DFT results

Formula, Symmetry, Case, Theory, Remark, Result, observed
Nb₂AgF₁₂ (niobium silver fluoride), #2, "ultrathin sheet, 2 monolayers", rVV10, -, cleavage energy 0.25 J/m², -
HfTi₃C₂N₂, #99, "(110) slab, 8.7 Å thick film", SevenNet-l3i5 (machine-learned potential), -, surface energy 1.48 J/m², -
Nb₅Te₄ (niobium telluride), #87, -, LDA, -, density of states within about 0.4 eV of the Fermi level 0.648 states/eV per atom, -
MnFeCo2, I-4m2, "neutral Mn vacancy, 32-atom cell", PBEsol, doubtful, largest spin moment on one atom 2.321 μB, -
SiO2, P-1, "Pb substituting for Si (site 2 of 2), 1 in 12", LAK, doubtful: it includes the strain energy of another functional's geometry, substitution energy 8.17 eV, -
intermetallic Rh₃Sn, #139, "(100) slab, 7.9 Å thick film", WC, doubtful: it includes the strain energy of another functional's geometry, surface energy 2.01 J/m², -
ordered Ta₀.₆Nb₀.₄, #139, -, PBEsol, -, density of states within about 0.4 eV of the Fermi level 1.357 states/eV per atom, -
alpha-cristobalite GeO2, P41212, "(101) surface, 8.2 Å film", SCAN+rVV10, -, ionization potential 8.94 eV, -
LaCu₂P₂ (lanthanum copper phosphide), #129, "(100) slab, 8.4 Å thick film", LDA, -, density of states within about 0.2 eV of the Fermi level 0.223 states/eV per atom, -
Na₂CdSnTe₄ (sodium cadmium tin telluride), #82, "point defect Bi_Sn, 1 in every 4 substituted", TASK, -, net spin moment of the cell 0.997 μB; largest spin moment on one atom 0.136 μB, -
Sc₃Si₅ (scandium silicide), #189, -, OFR2, -, density of states within about 0.4 eV of the Fermi level 0.360 states/eV per atom, -
tau-MnAl, P4/mmm, -, MACE-MPA-0 (machine-learned potential), doubtful: it relaxed to a cell whose proportions differ from the given one's by over 8%, volume 13.3 Å³ per atom, -
L21 HfCu₂Al, -, "neutral point defect Vac_Cu, supercell size: 32 atoms, reference: pure elements", GAM, -, defect formation energy 0.79 eV, -
intermetallic WIrCo₂, -, "(010)-oriented slab, ~9 Å slab cut parallel to {10-10} of the hexagonal parent structure, with Rh occupying the outermost Ir sites", PBEsol, -, theoretical band gap 0.00 eV, -
intermetallic Zr₂CuZn₆, #164, -, PET-OMAD-S (machine-learned potential), -, shear modulus (Hill average) 45.59 GPa; Young's modulus (Hill average) 120.5 GPa; elastic constant C11 186.9 GPa; elastic constant C12 62.67 GPa; elastic constant C13 90.84 GPa; elastic constant C33 148.8 GPa, -
intermetallic RhAu₂Bi₄, #12, "neutral point defect Au_Rh, supercell size: 28 atoms, reference: pure elements", BLYP, doubtful: it includes the strain energy of another functional's geometry, defect formation energy 0.80 eV, -
intermetallic CaAuBi₂, #139, "(100) slab, 11.7 Å thick film", r2SCAN, -, surface energy 0.49 J/m², -
intermetallic Au₃Al₂, #62, "point defect Ag_Au (next to 6 Al and 4 Au), 1 in every 24 substituted", BEEF-vdW, doubtful: it includes the strain energy of another functional's geometry, substitution energy 0.64 eV, -
Ti4C3Sb, P63/mmc, "P substituting for C (site 1 of 2), 5.56% P", r2SCAN, -, density of states within about 0.4 eV of the Fermi level 0.427 states/eV per atom, -
AgAlS₂ (silver aluminum sulfide), #33, "(100) slab, 13.2 Å thick film", HSE06, -, theoretical smallest direct gap 2.894 eV, "bulk AgAlS2 (I-42d): band gap 3.13 eV (single crystal, room-temperature gap)"
intermetallic Rh₂NiAl, #225, "(110) slab, 4.2 Å thick film", r2SCAN, -, theoretical band gap 0.00 eV, -
Hf2Rh2In, P4/mbm, "(101) surface, 10.3 Å film", HSEsol, -, work function 3.72 eV, -
PdAu3In, Cmcm, -, MACE-MPA-0 (machine-learned potential), without LO-TO splitting, top optical phonon 138 cm⁻¹, -
TaNb8, I4/mmm, "(100) surface, 4.9 Å film", r2SCAN+SOC, doubtful, density of states within about 0.2 eV of the Fermi level 0.748 states/eV per atom, -
ordered NiSe₀.₅S₁.₅, #164, "ultrathin sheet, layer number N = 1", r2SCAN, doubtful: it includes the strain energy of another functional's geometry, energy of formation -0.32 eV per atom, -
NpOS, #129, "(100) slab, 3.7 Å thick film", r2SCAN, doubtful, density of states within about 0.2 eV of the Fermi level 0.338 states/eV per atom; spin polarisation near the Fermi level 100 %, -
Cr₂As (chromium arsenide), #129, "(100) slab, 8.7 Å thick film", MS0, doubtful, net moment 1.12 μB per atom, -
La₂Ti₂SiO₉, #12, "point defect In_Ti (site 1 of 2), 1 in every 4 substituted", r2SCANh, doubtful, theoretical widest gap near the Fermi level 3.606 eV; net spin moment of the cell 1 μB, -
intermetallic Cr₃Ru, #123, "(110) slab, 8.0 Å thick film", PBEsol, doubtful, surface energy 3.27 J/m², -
Hf₂N₂Se, #194, "(11-20) slab, 5.4 Å thick film", PBEsol, -, surface energy 1.48 J/m², -
Ta₂Nb₂C₃ (tantalum niobium carbide), #166, -, optB88-vdW, -, density of states within about 0.2 eV of the Fermi level 0.360 states/eV per atom, -
SrCaSi (strontium calcium silicide), #157, "point defect Ga_Si (next to 6 Ca and 3 Sr), 1 in every 9 substituted", PBEsol, "doubtful: the k-mesh, or the interpolation on it, may be too coarse", lattice constant a 8.009 Å; lattice constant c 4.802 Å; mean distance from the doped site to its 9 nearest neighbours 3.232 Å; change in volume per atom 0.905 %, -